Simulation summary

PBEsol predicts that Ti2W3N5 [Ama2] has a bulk modulus of 373 GPa. r2SCAN+U predicts that Ba16Cu7ThHfTe7O48 [P4/mmm] has a shear modulus of 65 GPa and a Young's modulus of 165 GPa. r2SCAN gives NbRh3 [P63/mmc] a net magnetic moment of 0.00 μB/atom. r2SCAN predicts that a neutral missing zinc atom in La2EuZnO5 [I4/mcm] (Zn-rich) has a formation energy of -1.10 eV. r2SCAN gives LaY12Zr2MoO24 [R-3] a formation energy of -3.61 eV/atom. r2SCAN gives HfGe4O10 [Pnnm] a density of 7.06 g/cm³, an energy above competing phases of 39 meV/atom and a cohesive energy of 5.51 eV/atom. r2SCAN+rVV10 predicts that the Rb2CuAs(310) surface [Cmcm] has a surface energy of 0.38 J/m2. r2SCAN+rVV10 predicts that CaInN [Cmcm] has a net magnetic moment of 0.00 μB/atom. r2SCAN gives SrCaY2Sc4Ga2Si2S4 [P2_1/m] a formation energy of -1.57 eV/atom. r2SCAN+rVV10 gives delafossite CuAlO2 [R-3m] a formation energy of -2.33 eV/atom. PBEsol gives C49 hafnium disilicide a formation energy of -0.66 eV/atom. r2SCAN gives vanadium disulfide (VS2) [I-4m2] a volume of 18.3 Å³/atom. r2SCAN+rVV10 predicts that La2YAlO6 [Cmc2_1] has a shear modulus of 56 GPa and a Young's modulus of 147 GPa. r2SCAN predicts that KFe4B4 [P4_2/n] has a shear modulus of 107 GPa and a Young's modulus of 257 GPa. r2SCAN predicts that hydrogen at an interstitial site in Lu6Nb3C8 [P1] has a binding energy of one added H atom of 1.15 eV, a volume that one added H atom takes up of -0.7 Å³ and a change of the cell's net moment with one H atom added of -0.89 μB. r2SCAN predicts that a neutral missing silicon atom in silicon carbide (SiC) [Pnnm] (Si-rich) has a formation energy of 7.09 eV. r2SCAN predicts that a (211)-oriented surface of zvyagintsevite (Pd3Pb) has a work function of 4.39 eV. r2SCAN gives the (100) surface of Be2GeSiN4 [I-4] a surface energy of 3.80 J/m2. HSE06 (on a learned potential's structures, which DFT didn't relax again where its forces were small, with any size correction from that potential's own relaxations, and in HSE06's lattice) gives titanium dioxide (TiO2) [Pmmn] (ion: H, by: interstitial, directions: 1) a migration barrier for interstitial H along the easiest path, by HSE06 of 0.73 eV. r2SCAN gives MgTiN2 [R-3m] a net magnetic moment of 0.00 μB/atom. r2SCAN predicts that the NaLaTa2O7(301) surface [Imma] (remark: may be polar) has a surface energy of 1.33 J/m2. r2SCAN predicts that Ti2AuN [P6_3/mmc] has a net magnetic moment of 0.00 μB/atom. a hybrid's calculation of manganese's light (HSE06 ΔSCF on r2SCAN+U's structure, scaled to measurement) gives Zn5OS4 [Cmc21] (ion: Mn2+) an energy of Mn²⁺'s emission of 2.32 eV. r2SCAN predicts that the ZnRe3N6(10-16) surface [P6_3/mcm] has a work function of 5.73 eV. r2SCAN gives Na2Ti6C3O6 [C2/m] a net magnetic moment of 0.00 μB/atom. r2SCAN predicts that the (132) surface of Hf3Co2CuInSb2 [Imm2] (no spin) (remark: may be polar) has a surface energy of 1.91 J/m2. r2SCAN predicts that the (101) surface of AgZn2AlTe4 [I-42m] has a surface energy of 0.37 J/m2. r2SCAN gives Zr2GeSiTe2 [P-4m2] a density of 6.33 g/cm³, an energy above competing phases of 3 meV/atom, a cohesive energy of 4.97 eV/atom and a states at Fermi level of 0.22 per eV per atom. r2SCAN+rVV10 predicts that Sr3Mg2RuO3 [P4/nmm] has a formation energy of -1.96 eV/atom. r2SCAN gives the rutile niobium dioxide(210) surface a surface energy of 1.21 J/m2. HSE06 gives gallium vanadate (GaVO4) [P-1] a theoretical least direct gap of 4.90 eV, a density of 4.07 g/cm³ and an energy above competing phases of -9 meV/atom. r2SCAN+U gives Ge2MoO6 [P4_2/mnm] a volume of 10.1 Å³/atom.